r2SCAN meta-GGA run on HfMoBe₄ (space group F4̄3m) finished: K0 = 156 GPa
r2SCAN meta-GGA run on Cr₃AlB₄ (space group Pmmm) finished: K0 = 223 GPa
r2SCAN meta-GGA run on Lu₂Rh₉B₆ (space group P6/mmm) finished: K0 = 223 GPa
r2SCAN+U run on O'3-sodium nickel oxide finished: K0 = 126 GPa; vs lab value: bulk modulus = 119.6 GPa (monoclinic Jahn-Teller distorted layered, 290 K, high-pressure neutron powder diffraction)
r2SCAN meta-GGA run on Cu6Zn3Ga (space group P21/m) finished: K0 = 139 GPa
r2SCAN meta-GGA run on Y₂NiAlGe₅ (space group Amm2) finished: K0 = 89 GPa
r2SCAN meta-GGA run on Gd₃Y₅O₁₂ (space group R3̄) finished: K0 = 146 GPa
r2SCAN+rVV10 run on rock-salt yttrium bismuthide finished: K0 = 60 GPa
r2SCAN meta-GGA run on Gd12Ta3AsO28 (space group C2/m) finished: K0 = 141 GPa
r2SCAN+rVV10 run on RbNa5As2 (space group P3m1) finished: K0 = 18 GPa
r2SCAN+rVV10 run on In₃₂P₃₁O (space group P4̄3m) finished: K0 = 70 GPa
r2SCAN meta-GGA run on TaCoB (space group Pmmn) finished: K0 = 284 GPa
r2SCAN meta-GGA run on HfNbSb (space group I4/mmm) finished: K0 = 135 GPa
r2SCAN meta-GGA run on GeSi₂O₆ (space group C2/c) finished: K0 = 25 GPa
r2SCAN meta-GGA run on pyrochlore gadolinium stannate finished: K0 = 184 GPa; vs lab value: bulk modulus = 193 GPa (polycrystal, ultrasonic resonance)
r2SCAN+rVV10 run on SrCa₂F₆ (space group I4/mmm) finished: K0 = 87 GPa
r2SCAN meta-GGA run on alpha-PbO2-type GeO2 (space group Pbcn) finished: K0 = 263 GPa; vs lab value: bulk modulus = 256 GPa (powder, diamond-anvil X-ray diffraction)
r2SCAN meta-GGA run on Rh₃Te₈ (space group R3̄) finished: K0 = 66 GPa
r2SCAN meta-GGA run on LiMnHfSe₄ (space group Imma) finished: K0 = 47 GPa
r2SCAN meta-GGA run on Bi₂InNbO₇ (space group Imma) finished: K0 = 160 GPa
r2SCAN+rVV10 run on Al₂SeO₆ (space group P4₂/mnm) finished: K0 = 237 GPa
r2SCAN meta-GGA run on Ni₄PdPt₃ (space group P4mm) finished: K0 = 224 GPa
r2SCAN+U run on Cu₈Mn₇PdO₁₆ (space group P1̄) finished: K0 = 129 GPa
r2SCAN meta-GGA run on Ta3W5 (space group Im-3m) finished: K0 = 276 GPa
r2SCAN meta-GGA run on scheelite gadolinium arsenate finished: K0 = 155 GPa
r2SCAN+U run on NaCaMnO₄ (space group Cmcm) finished: K0 = 80 GPa
r2SCAN meta-GGA run on TaMn2Pt9 (space group P4/mmm) finished: K0 = 242 GPa
r2SCAN meta-GGA run on eta-carbide-type Ti₄Cu₂O finished: K0 = 166 GPa
r2SCAN meta-GGA run on Fe₃Co₄Ge₂ (space group P3̄m1) finished: K0 = 202 GPa
r2SCAN meta-GGA run on MgRh₂Ir (space group Imm2) finished: K0 = 224 GPa
r2SCAN+U run on PbLa₁₆Ni₇Ir₈O₄₈ (space group P1̄) finished: K0 = 169 GPa
r2SCAN meta-GGA run on Ni₇Zn₆Ge₂ (space group Fd3̄m) finished: K0 = 159 GPa